At the r2SCAN level, orthorhombic LiUSiO5 [Aem2] shows a V/N of 13.0 A^3/atom.
According to r2SCAN, Li2ZnGe3 [P3m1] has a V/N of 17.0 A^3/atom.
At the r2SCAN+rVV10 level, KAg2P [Fddd] shows a V/N of 29.5 A^3/atom.
At the vdW-DF3-opt2 level, tetradymite-type Sb2Te2Se shows a V/N of 30.7 A^3/atom. As measured, Sb2Te2Se (R-3m) has a volume of 30.32 Å³/atom (302 K, diffraction).
At the r2SCAN level, orthorhombic NaMgF3 [Pnma] shows a V/N of 11.1 A^3/atom. Experimentally, it has a volume of 11.16 Å³/atom (100 K, diffraction).
At the r2SCAN+rVV10 level, 1T-NbTe2 [P-3m1] shows a V/N of 27.2 A^3/atom. As measured, NbTe2 (C2/m) has a volume of 26.20 Å³/atom (diffraction).
According to r2SCAN, Ti4InC2S [P-6m2] has a V/N of 13.8 A^3/atom.
According to r2SCAN+rVV10, orthorhombic SiO2 [Pmn21] has a V/N of 14.8 A^3/atom. Experimentally, SiO2 (P3221) has a volume of 12.55 Å³/atom (diffraction).
At the r2SCAN level, LiIr4Pt2Cu [P3m1] shows a V/N of 14.0 A^3/atom.
According to r2SCAN, hexagonal Li6BeGeSi [P-6m2] has a V/N of 13.5 A^3/atom.
At the PBEsol level, tetragonal Ca3MgPd2Cd4 [P4/mbm] shows a V/N of 22.3 A^3/atom.
At the HSE06+D3 level, trigonal ScCdAsSe [P3m1] shows a V/N of 23.2 A^3/atom.
At the r2SCAN level, rhombohedral Ca2MgWO6 [R3] shows a V/N of 11.7 A^3/atom. As measured, Ca2MgWO6 (P21/c) has a volume of 11.60 Å³/atom (293 K, diffraction).
According to r2SCAN, LaSi [Cmcm] has a V/N of 25.9 A^3/atom. As measured, LaSi (Pnma) has a volume of 25.16 Å³/atom (diffraction).
At the r2SCAN level, tetragonal GaPO4 [I-4] shows a V/N of 14.9 A^3/atom. In experiments on GaPO4 (P3121), the volume is 12.74 Å³/atom (293 K, diffraction).
According to optB86b-vdW, trigonal PdPtHfS6 [P3m1] has a V/N of 19.6 A^3/atom.
At the r2SCAN+D4 level, Cu3I4 [P-43m] shows a V/N of 29.4 A^3/atom.
According to PBE, HfTi2InB2 [R3m] has a V/N of 14.7 A^3/atom.
According to r2SCAN+rVV10, CaAgBr3 [R3c] has a V/N of 29.1 A^3/atom.
At the r2SCAN+D4 level, monoclinic ordered GaI0.5Br0.5 [Cm] shows a V/N of 34.6 A^3/atom.
At the r2SCAN level, hexagonal ZrTiGa [P63/mmc] shows a V/N of 17.9 A^3/atom.
According to r2SCAN+rVV10, orthorhombic Rb2ZrTe3 [Cmc21] has a V/N of 41.1 A^3/atom.
According to PBE, hexagonal Laves phase ZrAl2 has a V/N of 17.7 A^3/atom.
At the r2SCAN level, tetragonal ThZnPN [P4/nmm] shows a V/N of 18.0 A^3/atom.